1. monoclinic LiMn2O3 (C2/c): MACE-MPA-0 (machine-learned potential) (remark: not the ground state) lowest optical phonon frequency at Γ (imaginary shown as negative) 71.42 cm⁻¹
2. rhombohedral NaLiNb2O6 (R3), at 2 GPa: PBEsol unit cell dimension a 5.302 angstrom, c lattice constant 13.73 angstrom, theoretical density 4.647 g/cm³, mean distance to the closest neighbouring atom 1.952 angstrom, dilatation ΔV/V -1.768 %
3. rock-salt ScN (Fm-3m): PBE (remark: without LO-TO splitting) maximum zone-center phonon frequency (no LO-TO splitting) 283 cm⁻¹ [expt.: ScN (Fm-3m): highest zone-centre phonon 340.7 cm⁻¹ (film, spectroscopic ellipsometry)]
4. trigonal Fe3Co4Ni2Si3 (P-3m1): PBE unit cell dimension a 3.973 angstrom, c lattice constant 9.789 angstrom, theoretical density 7.506 g/cm³, mean distance to the closest neighbouring atom 2.418 angstrom
5. chalcopyrite CdSiAs2 (I-42d): r²SCAN (remark: without LO-TO splitting) maximum zone-center phonon frequency (no LO-TO splitting) 387 cm⁻¹
6. W2SSe3, isolated sheet, +1% uniaxial strain in its plane, at right angles to a shortest lattice vector: r²SCAN (remark: doubtful) VBM depth below vacuum 5.3 eV
7. monoclinic Na2Cu2TeO6 (C2/m), +1.5% uniaxial strain along [001], other dimensions held: PBEsol (remark: doubtful) electron effective mass 5.05 m_e
8. monoclinic PtCu3Al6 (Pm): PBEsol minimum distance from Pt to its nearest neighbors 2.479 angstrom, maximum first-shell bond length around platinum 2.878 angstrom
9. LaYCu2Sb4 (P4mm): SevenNet-l3i5 (machine-learned potential) Hill shear modulus 23.57 GPa, E_Hill 63.08 GPa, C11 103.0 GPa, C12 52.01 GPa, C13 50.27 GPa, C33 79.53 GPa
10. CdZnSnGeO6 (R3): SevenNet-l3i5 (machine-learned potential) lowest optical phonon frequency at Γ (imaginary shown as negative) 99.52 cm⁻¹
11. Li2AgBi (Cmcm): MACE-MPA-0 (machine-learned potential) bulk modulus 29 GPa
12. K2LuAuI6 (Fm-3m): PBE computed minimum direct band gap 1.383 eV